DFT results

- HfVS₄ (P2/m): DFT (LDA) magnetic moment per atom 0.14 μB per atom
- VAlO₃ (R3̄): DFT-PBE magnetic moment per atom 0.40 μB per atom
- CoCu (Pmmn), (001) surface, 10.0 Å slab: DFT-PBEsol magnetic moment per atom 0.79 μB per atom
- BaMnAu2 (P4/mmm): DFT-PBE magnetic moment per atom 1.05 μB per atom
- FeCoNi (P3m1), (11-20) surface, 6.3 Å film: r2SCAN+rVV10 magnetic moment per atom 1.87 μB per atom
- CdMn₃Te₄ (P3̄m1), (101̄0) surface, 3.7 Å slab: RPBE (remark: not the ground state) magnetic moment per atom 1.56 μB per atom
- K2NiF4-type Sr₂FeO₄: DFT-PBE magnetic moment per atom 0.47 μB per atom
- Fe₅Ni (Cmmm), (100) surface, 6.0 Å slab: DFT-PBE magnetic moment per atom 2.41 μB per atom
- PtCo3 (Cmmm): optB86b-vdW magnetic moment per atom 1.35 μB per atom
- TiMn2Sn (Ama2), (100) surface, 4.4 Å film: DFT-PBEsol (remark: doubtful) magnetic moment per atom 1.08 μB per atom
- MnFe2Ni3 (Pmmm), (110) surface, 8.1 Å film: DFT-PBEsol magnetic moment per atom 1.80 μB per atom
- Co₂B (I4/mcm): DFT (LDA) magnetic moment per atom 0.52 μB per atom [expt.: net moment = 0.54 μB/atom (at a low temperature, by magnetometry, on a single crystal)]
- NbMn₂Al (Fm3̄m): DFT-PBE magnetic moment per atom 0.50 μB per atom
- Mn2CoNi (P4/mmm): BLYP magnetic moment per atom 2.15 μB per atom
- Fe, (111) film, about 7 Å thick, with Co for the outermost Fe: DFT-PBEsol magnetic moment per atom 2.35 μB per atom
- FeB4 (Pnnm), (010) surface, 5.3 Å film: DFT-PBEsol (remark: doubtful) magnetic moment per atom 0.09 μB per atom